crystal & space group & case & functional & remark & result & experimental value \\
\hline
TiSi & Cmmm & +2.4% biaxial strain in the (100) plane & GGA-PBEsol & - & atomic volume 14.4 A^3/atom & - \\
trigonal Al3P2As & P3m1, no. 156 & - & LDA & - & orientationally averaged effective hole mass (harmonic average) 0.307 m_0; VRH shear modulus G 45.13 GPa; Hill-averaged Young's modulus 115.1 GPa; C11 154.3 GPa; C12 55.44 GPa & - \\
tetragonal MnFeAs & P4/nmm, no. 129 & - & GGA-PBE & - & near-Fermi-level density of states (DOS, window half-width ≈ 0.4 eV) 0.759 states/eV per atom; maximum local spin moment 3.074 Bohr magnetons & ordered moment 3.6 μB (for Mn, neutron diffraction) \\
monoclinic AlB7N8 & Cm, no. 8 & +3% biaxial strain in the (001) plane, other dimensions held & GGA-PBE & - & nearest-neighbor distance averaged over all atoms 1.594 angstrom; shortest Al nearest-neighbour distance 1.805 angstrom; longest Al–neighbour distance in the first coordination sphere 1.846 angstrom & - \\
rhombohedral In2Ga2P3As & R3m, no. 160 & +3% uniaxial strain along [0001] & r²SCAN & - & a-axis lattice constant 4.022 angstrom; cell length c 41.12 angstrom; volumetric mass density 4.644 g/cm^3; nearest-neighbor distance averaged over all atoms 2.464 angstrom; shortest In nearest-neighbour distance 2.522 angstrom; longest In–neighbour distance in the first coordination sphere 2.667 angstrom & - \\
KNaTa2O6 & P4/mmm & - & SevenNet-0 (machine-learned potential) & without LO-TO splitting & highest optical phonon frequency at Γ 826 cm⁻¹ & - \\
trigonal Se (selenium) & P3_221, no. 154 & - & vdW-DF-C09 & - & calculated E_g^dir 1.102 eV & Se (β, P21/c): band gap 1.74 eV \\
orthorhombic Y3TaO7 & Cmcm, no. 63 & -1% biaxial strain in the (001) plane & revPBE & - & calculated E_g^dir 3.637 eV & - \\
orthorhombic tridymite (silicon dioxide) & C222_1, no. 20 & - & GGA-PBE & - & lowest ω_opt(Γ) (< 0 if imaginary) 35.41 cm⁻¹ & - \\
rhombohedral Mn3Ni3Ge2 & R-3m, no. 166 & - & SevenNet-l3i5 (machine-learned potential) & - & heat of formation -0.17 eV atom⁻¹ & - \\
CsCl-type LuMg & - & - & GGA-PBE & - & atomic volume 25.8 A^3/atom & volume 25.89 Å³/atom (diffraction) \\
MgSn3O4 & - & sheet & PBEsol+U & doubtful & valence band maximum below the vacuum level 5.38 eV & - \\
InGa3O6 & Cm & +2.4% uniaxial strain along [001], other dimensions held & GGA-PBE & doubtful: the differences between the cells may be largely numerical noise or rounding & orientationally averaged effective hole mass (harmonic average) 3.836 m_0 & - \\
M'-type yttrium tantalate & - & +1% biaxial strain in the (010) plane & GGA-PBE & - & longest Y–neighbour distance in the first coordination sphere 2.570 angstrom; (010) out-of-plane strain -1.058 % & - \\
monoclinic Ta2Nb2AsBi3 & C2, no. 5 & -1% biaxial strain in the (001) plane & LDA & - & atomic volume 20.4 A^3/atom & - \\
TiAlNb5Ru7 & Amm2 & - & LDA & doubtful: the average over energy may be far from the value at the Fermi level itself, and can even change the other way & near-Fermi-level density of states (DOS, window half-width ≈ 0.4 eV) 0.751 states/eV per atom & - \\